Computed values

formula, space group, system, theory, remark, result, measured
LaZrNi2Ge2, P-3m1, -, PET-OMat-S (machine-learned potential), -, heat of formation -0.77 eV per atom, -
monoclinic CuAgAu2Ga4O8, "C2/m, #12", -, PBE0+SOC, -, calculated band-gap energy 2.24 eV, -
Sr2SnO4, P42/ncm, "Bi substituting for Sr, 1 in 8", rMS-RPBEl, -, calculated largest Eg near the Fermi energy 2.724 eV; calculated energy gap between occupied and unoccupied states 0.000 eV, "undoped Sr2SnO4 (Cmce): optical gap = 4.6 eV (roughly, at an unstated temperature, by optical absorption)"
tetragonal MoRh6Sn, "P4/mmm, #123", "Ge_Sn, 1 in 4", GGA-PBEsol, -, energy of substitution 0.14 eV, -
tetragonal LaPdGeP (100) surface, "P4/nmm, #129", 6.2 Å film, r2SCAN+SOC, -, WF 3.65 eV, -
VMoMnFeAl, R3m, -, optB88-vdW, -, DOS near EF (about ±0.4 eV) 0.664 states/eV per atom, -
triclinic La2ScFeO6, "P-1, #2", "Li_i^{0}, 30-atom cell, from the pure elements", GGA-PBEsol, not the ground state, formation enthalpy 0.66 eV, -
tetragonal Co2Cu2Al, "I4/mmm, #139", -, LDA, -, DOS near EF (about ±0.2 eV) 1.124 states/eV per atom; near-EF spin polarization -57.65 %; maximum site-projected spin moment 0.539 μB, -
monoclinic HfNbTi2C4 (010) surface, "Cm, #8", 4.7 Å film, GAM, -, calculated band-gap energy 0.00 eV, -
rhombohedral BeCd3S2Te2 (11-20) surface, "R3m, #160", 10.5 Å film, r2SCAN+D4, -, calculated smallest direct gap 1.724 eV, -
monoclinic Ta2W3C5, "Cm, #8", -, r²SCAN, -, lattice parameter a 5.132 Å; b-axis lattice constant 14.81 Å; lattice constant c 2.848 Å, -
HfPtPb, -, "(110)-cut slab, about 11 Å thick, with Ge for the outermost Pb", HSE12, -, calculated band-gap energy 0.00 eV, -
tetragonal Hg2ZnSTe2 (100) surface, "I-4m2, #119", 6.5 Å film, HSEsol, -, EA 4.09 eV, -
orthorhombic YPt2Ge (001) surface, "Pnma, #62", 8.3 Å film, GGA-PBEsol, -, WF 3.77 eV, -
orthorhombic ordered Zr2PtPdAl1.5Ga0.5, "Imm2, #44", -, PET-OMAD-S (machine-learned potential), -, transverse elastic wave velocity in the polycrystal 2.247 km/s; θD from the mean sound velocity 293.4 K, -
cubic Sc2RuCo, "Fm-3m, #225", -, HSE06, -, DOS near EF (about ±0.2 eV) 0.436 states/eV per atom; avg. Fermi velocity vF 7.343 10⁵ m/s, -
triclinic ZrGe3S2Se6, "P1, #1", -, rev-vdW-DF2, -, volume 23.1 Å3/atom, -
rhombohedral SrCrF6 (11-20) surface, "R-3m, #166", 3.6 Å film, GGA-PBEsol, -, maximum site-projected spin moment 1.590 μB, -
HfZr6C2N5, Imm2, "O substituting for N (site 4 of 5), 1 in 10", HSE06, -, energy of substitution -1.54 eV, -
orthorhombic Pd4CrCu11, "Ama2, #40", far pair, r²SCAN, doubtful, near-EF spin polarization 25.72 %; net magnetic moment of the simulation cell (spin only) 7.562 μB; maximum site-projected spin moment 3.472 μB, -
UBiTe, P4/nmm, "(100) surface, 6.5 Å film", GGA-PBEsol, -, magnetization M 0.78 μB/atom, -
hexagonal LuAgSn (11-20) surface, "P63mc, #186", 9.2 Å film, r2SCAN+SOC, -, WF 3.97 eV, -
monoclinic LiTlCl4, "C2/m, #12", "V_Cl^{0} (next to 2 Li and 1 Tl), 36-atom cell", HSE06+D3(BJ), doubtful, calculated largest Eg near the Fermi energy 1.297 eV; calculated energy gap between occupied and unoccupied states 0.642 eV; net magnetic moment of the simulation cell (spin only) 1 μB; maximum site-projected spin moment 0.291 μB, -
cubic ScZrPtPd (110) surface, "F-43m, #216", 4.6 Å film, MS1, -, WF 3.59 eV, -